First-principles data

In the lab, Li3SbO4 (P2/c) shows a volume of 9.49 Å³/atom (293 K, diffraction). Li3SbO4 (P-43n, cubic) was studied in DFT (r2SCAN), where its V/N equals 11.0 Å^3/atom.
As measured, BiCuOS0.5Se0.5 (alloy, P4/nmm) has a band gap of 0.89 eV (infrared diffuse reflectance). Cu2Bi2O2SSe (P4mm) was studied in r2SCAN+D4, where its theoretical energy band gap equals 0.73 eV.
Within DFT-PBEsol, TiHfMg2N4 (P2/m, monoclinic) is found to have an incompressibility of 201 GPa.
In experiments on PbO (P4/nmm), a = 3.99 Å (red, tetragonal, X-ray diffraction) and the density is 9.3 g/cm³ (litharge (tetragonal)). Within r2SCAN+rVV10, α-PbO is found to have a cell parameter a of 3.978 Å, a length of lattice vector c of 5.011 Å, a mass per unit volume of 9.345 g/cm^3, an average nearest-neighbor distance of 2.315 Å, a d_min(O–first shell) of 2.315 Å and a maximum first-shell bond length around oxygen of 2.315 Å.
Within DFT (LDA), IrNaRb2O6 (Fm-3m, cubic) (remark: doubtful: the gap is so narrow that the bands may be inverted) is found to have a hole effective mass (harmonic mean over directions) of 2.613 m0.
Within DFT-PBEsol, Ta5Mo (Cmmm) is found to have an electronic DOS in a window of about ±0.2 eV centered on the Fermi energy of 1.112 states/eV per atom, a VRH shear modulus G of 64.41 GPa, a modulus of elasticity (Hill average) of 175.9 GPa, a VRH Poisson's ratio of 0.365, an aggregate compressional wave velocity VP of 4.342 km s⁻¹ and a transverse sound velocity vt of the polycrystalline aggregate of 2.001 km s⁻¹.
MnFeNi10 (C2/m) was studied in MACE-MPA-0 (machine-learned potential), where its incompressibility equals 197 GPa.
Within rVV10, ordered GeS0.5Te0.5 (R3m, rhombohedral) (at 2 gigapascals) is found to have a V/N of 24.2 Å^3/atom.
Within WC, Mn2V (I4/mmm, tetragonal) is found to have a theoretical energy band gap of 0.00 eV.
Within DFT (r2SCAN), Co3Ir3CrV (P-6m2, hexagonal) (remark: doubtful) is found to have a cell parameter a of 5.318 Å, a length of lattice vector c of 4.152 Å, a mass per unit volume of 13.99 g/cm^3 and an average nearest-neighbor distance of 2.576 Å.
Al3InSb3As (R3m, rhombohedral) was studied in DFT-PBEsol, where its incompressibility equals 53 GPa.
Within hybrid DFT (HSE06), Ti2TaSiC4 (P3m1, trigonal) (at 4.5 gigapascals) is found to have a lowest zone-center optical phonon frequency (negative if imaginary) of 93.57 cm⁻¹.
Measurements on unstrained NiPtF6 (LiSbF6 type, R-3) find a saturation moment per atom of 0.136 μB (4.2 K, magnetization vs 1/H). NiPtF6 (R-3) (+0.75% biaxial strain in the (10-10) plane) was studied in r2SCAN+rVV10, where its total magnetic moment per atom equals 0.25 μB per atom.
Sc2MgSeS2Te (P1, triclinic) was studied in SevenNet-0 (machine-learned potential), where its incompressibility equals 22 GPa.
Within BEEF-vdW, AgZnBaGe2 (I-4m2, tetragonal) is found to have an electronic DOS in a window of about ±0.2 eV centered on the Fermi energy of 0.306 states/eV per atom.
In experiments on MgSiO3 (enstatite, Pbca) at ambient pressure, the band gap is 8.8 eV (300 K, normal-incidence specular reflectance). HP-clinoenstatite MgSiO3 (at 2 gigapascals) was studied in hybrid DFT (HSE06), where its theoretical energy band gap equals 6.73 eV.
Within MS2, SnGa (P-6m2, hexagonal) is found to have an electronic DOS in a window of about ±0.2 eV centered on the Fermi energy of 0.479 states/eV per atom.
Within hybrid DFT (HSE06), Mg8SeSTe6 (Pm) (-1% uniaxial strain along [010]) is found to have a cell parameter a of 7.251 Å, a lattice constant b of 8.837 Å, a length of lattice vector c of 7.756 Å, a mass per unit volume of 3.579 g/cm^3, an average nearest-neighbor distance of 2.624 Å and a d_min(Se–first shell) of 2.581 Å.
Within DFT (r2SCAN), Pt (Fm-3m, cubic) (+1% uniaxial strain parallel to [001]) is found to have an ab-plane ρ × λ of 3.556 10⁻¹⁶ Ω m², a ρλ product along [001] of 3.635 10⁻¹⁶ Ω m², a strain-induced change in total energy of 0.644 meV/atom and a tension-positive uniaxial stress of 1.412 GPa.
Ti6BSi2 (P-62m, hexagonal) was studied in DFT (LDA), where its electronic DOS in a window of about ±0.2 eV centered on the Fermi energy equals 0.764 states/eV per atom.
Bi4Sb2S3 (P-3m1) (+0.75% biaxial strain in the (0001) plane) was studied in DFT (LDA), where its strain-induced change in total energy equals 0.819 meV/atom and its average of the two in-plane principal stresses (tension taken as positive) equals 0.725 GPa.
Fe2Pd3Ni (C2/m) was studied in rVV10, where its total magnetic moment per atom equals 1.25 μB per atom.
SnZn4SiO8 (I-4, tetragonal) was studied in AM05, where its maximum zone-centre vibrational frequency of the computational cell equals 833.6 cm⁻¹.
Within r2SCAN0, ScBaLiSb2 (I-4m2, tetragonal) is found to have a theoretical direct gap Eg,dir of 1.950 eV.
Si5C (I-4m2, tetragonal) ((001) biaxial strain, ε = +2.25%) was studied in DFT (r2SCAN), where its electronic DOS in a window of about ±0.2 eV centered on the Fermi energy equals 0.026 states/eV per atom, its strain-induced change in total energy equals 11.04 meV/atom and its average of the two in-plane principal stresses (tension taken as positive) equals 4.665 GPa.
Measurements on OsB2 (Pmmn) find a = 2.873 Å (powder XRD, on the paper's own axes). Measurements on unstrained OsB2 (orthorhombic, Pmmn) find a density of 12.83 g/cm³ (theoretical density). orthorhombic OsB2 (Pmmn, orthorhombic) ((001) biaxial strain, ε = -1%) was studied in DFT (r2SCAN), where its cell parameter a equals 2.846 Å, its lattice constant b equals 4.637 Å, its length of lattice vector c equals 4.093 Å, its mass per unit volume equals 13.03 g/cm^3, its average nearest-neighbor distance equals 1.917 Å and its d_min(Os–first shell) equals 2.169 Å.
AuMgNaF6 (P312, trigonal) was studied in vdW-DF-C09, where its V/N equals 13.4 Å^3/atom.
PtNiMnSc (F-43m, cubic) was studied in WC, where its total magnetic moment per atom equals 1.12 μB per atom.
Within SevenNet-l3i5+D3(BJ) (machine-learned potential), Ge4SF6 (R3, rhombohedral) (at 3 gigapascals) (remark: doubtful: it relaxed to a cell whose proportions differ from the given one's by over 8%) is found to have a V/N of 15.7 Å^3/atom.
Nb4MoCN4 (P3m1, trigonal) was studied in MACE-MPA-0 (machine-learned potential), where its enthalpy of formation equals -0.74 eV atom⁻¹.
Within r2SCAN+D3(BJ), Ba2LiNS (P4/mmm, tetragonal) is found to have a V/N of 23.7 Å^3/atom.
Ga2CoRu (P4/mmm, tetragonal) was studied in DFT (r2SCAN), where its ab-plane ρ × λ equals 11.18 10⁻¹⁶ Ω m² and its ρλ product along [001] equals 10.89 10⁻¹⁶ Ω m².